Experimentally, Ga2AlN3 (alloy, P63mc) has a band gap of 4.09 eV (film, photoluminescence peak). HSE06 with spin-orbit coupling gives orthorhombic gallium aluminum nitride Ga2AlN3 (space group #44) a spin splitting at the bottom of the conduction band with the HSE06 hybrid functional of 0.000 meV, a bandgap calculated using HSE06 with SOC of 3.78 eV, a VB-edge spin splitting Δv from HSE06 of 0.000 meV, a linear spin-splitting coefficient at the valence band maximum (HSE06) of 0.0033 eV Å, a HSE06 k-linear spin-splitting coefficient at the CBM of 0.00 eV Å and an Eg^dir − Eg (HSE06+SOC) of 0.00 eV.

HSE06 with spin-orbit coupling predicts that ZrSnSe4 (space group Imm2) has a spin splitting at the bottom of the conduction band with the HSE06 hybrid functional of 28 meV, a bandgap calculated using HSE06 with SOC of 0.38 eV, a VB-edge spin splitting Δv from HSE06 of 55 meV, an Eg^dir − Eg (HSE06+SOC) of 0.77 eV and a valley splitting energy at the top of the valence band with the HSE06 hybrid functional of 0.000 meV.

HSE06 with spin-orbit coupling gives orthorhombic AuAsS (space group #29) a spin splitting at the bottom of the conduction band with the HSE06 hybrid functional of 56 meV, a bandgap calculated using HSE06 with SOC of 0.75 eV, a VB-edge spin splitting Δv from HSE06 of 31 meV, an Eg^dir − Eg (HSE06+SOC) of 0.30 eV and a valley splitting energy at the top of the valence band with the HSE06 hybrid functional of 31 meV.

HSE06 with spin-orbit coupling gives LaP3O9 (space group C2221) a spin splitting at the bottom of the conduction band with the HSE06 hybrid functional of 0.000 meV, a bandgap calculated using HSE06 with SOC of 7.56 eV, a VB-edge spin splitting Δv from HSE06 of 0.000 meV, a linear spin-splitting coefficient at the valence band maximum (HSE06) of 0.01 eV Å, a HSE06 k-linear spin-splitting coefficient at the CBM of 0.00 eV Å and an Eg^dir − Eg (HSE06+SOC) of 0.00 eV.